Simulation summary

γ-MgH2 in Pbcn, no. 60, started as Pbcn by GW (G0W0@PBE) -> calculated energy band gap 5.66 eV
silver scandium fluoride AgScF4 in R-3m, no. 166 by GGA-PBE (remark: doubtful) -> orientationally averaged effective hole mass (harmonic average) 5.001 m_e
intermetallic RuNiAl2 in P4/mmm, no. 123, -0.5% uniaxial strain along [100] by WC -> calculated energy band gap 0.00 eV
Sr2CuO3 in Immm, +0.75% uniaxial strain along [010] by PBEsol+U -> density of electronic states g(E) within roughly 0.2 eV on either side of the Fermi level 0.120 states/eV per atom
strontium vanadium tantalum oxide SrV2Ta2O9 in Cmc21, no. 36 by PBE+U -> unit-cell parameter a 24.78 angstrom, b-axis lattice constant 5.615 angstrom, cell parameter along the c axis 5.514 angstrom
rock-salt PbS by DFT-LDA (remark: without LO-TO splitting) -> highest Γ-point phonon frequency 59 cm^-1 [observed: highest zone-centre phonon 65.04 cm⁻¹ (300 K, zone-centre TO phonon)]
Co in Fm-3m by r²SCAN -> cell volume per atom 10.9 Å^3/atom [observed: volume 11.13 Å³/atom (diffraction)]
Ag2CdGeSe4 in C2, no. 5 by PET-OMat-S (machine-learned potential) -> cell volume per atom 27.4 Å^3/atom